When orthorhombic lithium iron phosphide (Li4FeP2) (#71) is calculated with DFT (LDA), the N(E) within ~0.2 eV of EF is 0.499 states/eV per atom, the spin polarization near the Fermi level is -34.56 %, the G_Hill is 8.05 GPa, the Young's modulus (Voigt–Reuss–Hill average) is 20.99 GPa, the highest spin moment of any atom is 2.341 Bohr magnetons and the magnetocrystalline anisotropy energy (MAE, easy axis positive) is 0.331 meV per atom. When monoclinic vanadium niobium oxide (VNbO4) (#15) is calculated with LAK, the highest spin moment of any atom is 1.770 Bohr magnetons. When cubic CaSiO3 perovskite (Pm-3m) (at 3 GPa) is calculated with AM05, the electron effective mass is 0.40 m_0. When tetragonal intermetallic Sc5RuAg4 (#123) is calculated with DFT-r2SCAN, the mean atomic volume is 19 Å³/atom. We ran DFT-PBEsol on tetragonal silver zinc fluoride (Ag3Zn2F7) (#139) (P = 8 GPa) and found that its directional harmonic mean hole mass ⟨1/mh*⟩⁻¹ is 3.062 m_0. When trigonal zinc nickel bromide (ZnNi2Br6) (#162) is calculated with DFT-HSE06, the highest spin moment of any atom is 1.629 Bohr magnetons. We ran LAK on orthorhombic intermetallic Y4PdAl3 (#25) and found that its N(E) within ~0.2 eV of EF is 0.697 states/eV per atom. When tetragonal intermetallic FeCo3Cd4 (#123) is calculated with DFT-PBEsol, the net magnetic moment μ is 0.7 μB/atom. We ran DFT-PBEsol on hexagonal titanium aluminum phosphide (Ti6Al2P) (#189) and found that its N(E) within ~0.2 eV of EF is 0.838 states/eV per atom. When Zr3NiGe2Si2 (Pmm2) (at 20 GPa) is calculated with BEEF-vdW, the N(E) within ~0.2 eV of EF is 0.387 states/eV per atom. We ran DFT-HSE06 on cubic uranium rhenium oxide (U3ReO12) (#229) (biaxially strained by +0.75% in the (110) plane) (remark: doubtful) and found that its calculated Eg is 0.2 eV. We ran DFT-HSE06 on tetragonal Cu2Ga2Sr3O5Se2 (#139) and found that its calculated lowest direct band-gap energy E_dir is 1.096 eV. When Ru2Co3Rh (Pmm2) is calculated with WC, the N(E) within ~0.2 eV of EF is 1.458 states/eV per atom, the spin polarization near the Fermi level is -23.03 % and the highest spin moment of any atom is 1.619 Bohr magnetons. We ran DFT-HSE06 on monoclinic molybdenum diphosphide (#12) (remark: doubtful: it includes the strain energy of another functional's geometry) and found that its enthalpy of formation is -0.6 eV/atom. We ran DFT-r2SCAN on orthorhombic intermetallic Mn5Cu (#65) and found that its enthalpy of formation is 0.0 eV/atom. We ran PBEsol+DMFT on orthorhombic silver copper gallium sulfide (AgCu2GaS4) (#31) (ε_[001] = -3%, uniaxial) and found that its long-time d-shell moment in the paramagnet (maximum over sites) is 0.031 Bohr magnetons, its largest equal-time local magnetic moment of any d shell is 0.467 Bohr magnetons and its mass enhancement factor is 1.016. We ran DFT (LDA) on Be3Hg3SeTe5 (P3m1) (remark: doubtful: it includes the strain energy of another functional's geometry) and found that its enthalpy of formation is -0.2 eV/atom. We ran SevenNet-0 (machine-learned potential) on trigonal titanium cobalt iridium silicide (TiCo2IrSi5) (#156) (biaxially strained by -0.5% in the (0001) plane) and found that its ΔE vs. the undeformed cell is 0.358 meV per atom and its mean biaxial stress (tension positive) is -0.804 GPa. We ran WC on tetragonal intermetallic ZrAgSn (#139) and found that its N(E) within ~0.2 eV of EF is 0.329 states/eV per atom. When tetragonal intermetallic AgCo8 (#139) is calculated with PBEsol+DMFT, the long-time d-shell moment in the paramagnet (maximum over sites) is 0.917 Bohr magnetons, the largest equal-time local magnetic moment of any d shell is 1.650 Bohr magnetons and the mass enhancement factor is 2.417. We ran SevenNet-l3i5 (machine-learned potential) on cubic intermetallic HfNi4Cd (#216) and found that its isotropic aggregate VP is 4.969 km/s, its transverse wave speed cT in a polycrystalline solid is 2.249 km/s and its Debye temperature derived from elastic moduli is 318.0 K. When rhombohedral SrPbPBr (#160) (uniaxial ε_[1-100] = +1.5%, ε⊥ = 0) is calculated with DFT-r2SCAN, the electron effective mass is 0.28 m_0. When cubic strontium zirconium tantalum oxide (Sr2ZrTaO6) (#225) (ε_[110] = -1%, uniaxial) is calculated with DFT-r2SCAN, the mean atomic volume is 14 Å³/atom. When triclinic C16H22O8 (#2) (P = 3 GPa) is calculated with r²SCAN+D3(BJ) (remark: without LO-TO splitting), the top zone-centre optical mode is 3186 cm^-1. When α-Zn3P2 (P42/nmc) (at 10 GPa) is calculated with DFT-PBEsol, the calculated Eg is 0.3 eV. Experiment gives Zn3P2 (tetragonal, P42/nmc) at ambient pressure a band gap of 1.5 eV (direct). We ran DFT (LDA) on wurtzite gallium phosphide (#186) (shear strain of +3.38% between the [1-100] and [11-20] directions) and found that its directional harmonic mean hole mass ⟨1/mh*⟩⁻¹ is 0.239 m_0. In the lab, unstrained GaP (F-43m) shows a hole mass of 0.5 m_e (298 K). When K2CAs2 (C2/m) is calculated with MACE-MPA-0 (machine-learned potential) (remark: without LO-TO splitting), the top zone-centre optical mode is 1001 cm^-1. When Sc2Pd2Pb (P4/mbm) (-1.5% biaxial strain in the (110) plane) is calculated with DFT-r2SCAN, the ΔE vs. the undeformed cell is 4.063 meV per atom and the mean biaxial stress (tension positive) is -2.383 GPa. When Cs4AuI2Cl (P-1) (on the lattice of Rb4AuI2Cl) is calculated with DFT-PBEsol (remark: doubtful), the directional harmonic mean hole mass ⟨1/mh*⟩⁻¹ is 1.378 m_0. We ran DFT-HSE06 on cubic calcium hydride (#225) (biaxially strained by +0.5% in the (001) plane) and found that its mean atomic volume is 13 Å³/atom. Measurements on unstrained CaH2 (Pnma) find a volume of 12.25 Å³/atom (150 K, diffraction). We ran DFT-r2SCAN on monoclinic strontium scandium silver telluride (SrScAgTe3) (#11) and found that its transverse wave speed cT in a polycrystalline solid is 1.814 km/s and its Debye temperature derived from elastic moduli is 193.9 K. We ran DFT (LDA) on tetragonal intermetallic CoNi2Al3 (#123) and found that its calculated Eg is 0.0 eV.